Calculated properties

Task: estimate the DFT-PBE result for HfSi4C5 (I-4).
Answer: effective mass of electrons 1.42 m_e

Q: What does rVV10 give for LuScO3 (P3m1)?
A: The calculated bandgap is 3.6 eV.

Task: estimate the DFT-PBE result for Ti5C2N3 (I4/mmm) (+3% uniaxial strain along [001]).
Answer: mean transverse strain ε_trans -0.507 %

Q: What does DFT-PBEsol give for lead tin titanium oxide (Pb2SnTiO6) (Pmm2)?
A: The E_form is -1.9 eV per atom.

Q: What does PET-OMat-S (machine-learned potential) give for tantalum tungsten nitride (Ta2W3N5) (P-6m2)?
A: The cell volume per atom is 11 Å^3/atom.

Q: What does revTPSS give for CoNi (Fd-3m)?
A: The net spin moment is 1.1 μ_B/atom.
In the lab, Co0.5Ni0.5 (alloy, Fm-3m) shows a saturation moment per atom of 1.14 μB.

Task: estimate the LAK result for ordered Ti0.5Zr0.5O2 (R-3m) (20 GPa).
Answer: calculated minimum direct energy gap 2.467 eV
As measured, Ti0.5Zr0.5O2 (alloy, Pbcn) at ambient pressure has a band gap of 3.65 eV (diffuse reflectance at room temperature).

Q: What does MACE-MPA-0 (machine-learned potential) give for metallic lithium (Im-3m)?
A: The cell volume per atom is 20 Å^3/atom.
In experiments on Li (Im-3m), the volume is 21.61 Å³/atom (293 K, diffraction).